Simulation summary

r2SCAN run on Ca2SrTi2O7 (space group I4/mmm), on the lattice of Ca2SrHf2O7 finished: frequency of the lowest Γ-point optical mode (negative values denote imaginary frequencies) = -240.6 cm⁻¹, average high-frequency dielectric constant = 4.929, orientationally averaged refractive index in the long-wavelength limit = 2.220, optical birefringence (extraordinary minus ordinary) = -0.020
PBEsol run on Ti2PdAgAl2 (space group P-6m2) finished: frequency of the lowest Γ-point optical mode (negative values denote imaginary frequencies) = 78.25 cm⁻¹, phonon-induced electrical resistivity parallel to the basal plane at 300 K = 116.7 micro-ohm cm, phonon-limited resistivity along the c axis at 300 K = 20.37 micro-ohm cm, dimensionless electron–phonon coupling λel-ph = 0.583, mean free path of electrons at 300 K = 2.456 nm
LDA run on BaLuO6Br (space group P312), at 9 GPa finished: average volume per atom = 13.7 Å³ per atom
PBEsol run on Ta4C3Si (space group Pmm2) finished: average volume per atom = 12.7 Å³ per atom
HISS run on ordered In0.5Ga0.5Sb (space group P4/nmm) finished: calculated band-gap energy = 0.00 eV [lab value: In0.5Ga0.5Sb (alloy, F-43m): band gap 0.34 eV]
PBEsol run on kesterite Cu2CdGeS4 (space group I-4) finished: effective mass of electrons = 0.08 m_0
MACE-MPA-0+D3(BJ) (machine-learned potential) run on Rb2BaCd2O4 (space group C2/m) finished: Hill-averaged shear modulus GH = 19.90 GPa, modulus of elasticity (Hill average) = 51.56 GPa, VRH Poisson's ratio = 0.295, aggregate compressional wave velocity VP = 3.661 km/s, speed of sound (shear waves, polycrystal) = 1.973 km/s, elastic Debye temperature θD = 235.7 K
LAK run on Ag2Si (space group P4/nmm) finished: density of states N(E) averaged over approximately EF ± 0.2 eV = 0.432 states/eV per atom
SOGGA11 run on AgCuScAlS4 (space group I-4) (remark: doubtful: it includes the strain energy of another functional's geometry) finished: E_form = -0.86 eV/atom
WC run on zincblende CoN, at 6 GPa finished: density of states N(E) averaged over approximately EF ± 0.2 eV = 0.704 states/eV per atom, mean Fermi velocity ⟨vF⟩ = 5.051 10⁵ m/s
SevenNet-l3i5 (machine-learned potential) run on Ca2AgMg (space group Amm2) finished: frequency of the lowest Γ-point optical mode (negative values denote imaginary frequencies) = 73.65 cm⁻¹
r2SCAN run on ZrSi3C4 (space group P-4m2) (remark: doubtful) finished: direction-averaged hole mass mh (harmonic mean) = 0.717 m_0
PET-MAD-S 1.6 (machine-learned potential) run on Sr3BPO3 (space group P6_3/mmc) finished: average volume per atom = 19.1 Å³ per atom [lab value: volume 19.02 Å³/atom (diffraction)]
r2SCAN+rVV10 run on CrZrAs2 (space group P-3m1) finished: average volume per atom = 18.6 Å³ per atom
PBEsol run on SrCuGa2Sn (space group Imm2) (remark: without LO-TO splitting) finished: highest Γ-point phonon frequency = 219 cm⁻¹
optB88-vdW run on ScNb3Zr2 (space group P-62m), on the lattice of ScHf3Zr2 finished: calculated band-gap energy = 0.00 eV
PBEsol run on TaNi2As2 (space group P-3m1) (remark: without LO-TO splitting) finished: highest Γ-point phonon frequency = 316 cm⁻¹
PBEsol run on SrSnO2 (space group Pmmn) finished: E_form = -2.05 eV/atom
r2SCAN+D3(BJ)-ATM run on ordered In0.2Al0.8Sb (space group I-4m2) finished: calculated band-gap energy = 1.35 eV
PET-OMAD-S (machine-learned potential) run on sinoite (Si2N2O) finished: average volume per atom = 12.0 Å³ per atom [lab value: volume 11.81 Å³/atom (diffraction)]
evGW0@r2SCAN run on Hf3S4Se2 (space group P3m1) finished: calculated direct band gap = 2.615 eV
HISS+SOC run on RuPdO2 (space group R-3m) finished: density of states N(E) averaged over approximately EF ± 0.2 eV = 0.691 states/eV per atom, mean Fermi velocity ⟨vF⟩ = 2.484 10⁵ m/s
PBEsol run on Li2CsI3 (space group P-4m2), at 4 GPa finished: frequency of the lowest Γ-point optical mode (negative values denote imaginary frequencies) = 28.94 cm⁻¹, average high-frequency dielectric constant = 3.840, orientationally averaged refractive index in the long-wavelength limit = 1.960, optical birefringence (extraordinary minus ordinary) = 0.003
GAM run on In5Al3P5As3 (space group P3m1) finished: calculated direct band gap = 0.679 eV
rVV10 run on SnPtS3Se (space group Cm), +2% uniaxial strain along [001] (remark: without LO-TO splitting) finished: highest Γ-point phonon frequency = 301 cm⁻¹
rVV10 run on CoPtSe4 (space group P2/m), -1.5% uniaxial strain along [010] finished: density of states N(E) averaged over approximately EF ± 0.2 eV = 0.402 states/eV per atom, strain energy per atom = 1.724 meV atom⁻¹, stress along the uniaxial loading direction (positive for tension) = -1.738 GPa
PBEsol run on Be3Cd2Zn2S7 (space group R3m) finished: elastic Debye temperature θD = 368.4 K
SCAN0 run on MgB2C2 (space group Pnnm) finished: calculated band-gap energy = 3.12 eV
r2SCAN run on AuInI4 (space group I-4), on the lattice of AgInI4 finished: calculated direct band gap = 1.902 eV
PBEsol run on Nd2AuZnSi2 (space group P-6m2), at 6 GPa finished: magnetic moment per atom = 1.18 Bohr magnetons per atom
PBEsol run on AlZnSn (space group P6_3mc) finished: calculated band-gap energy = 0.00 eV
PBEsol run on Zr3BN (space group R-3) finished: density of states N(E) averaged over approximately EF ± 0.2 eV = 0.681 states/eV per atom, Hill-averaged shear modulus GH = 64.47 GPa, modulus of elasticity (Hill average) = 171.9 GPa, C11 = 253.1 GPa, C12 = 137.3 GPa, C13 = 121.5 GPa